First-principles data

beta-Sn [I41/amd] / LDA / cell volume per atom 27 Å^3/atom; vs observed: volume 27.05 Å³/atom (diffraction)
InMn3Zr2 [R-3m], at 5 gigapascals / PBEsol / cell volume per atom 15 Å^3/atom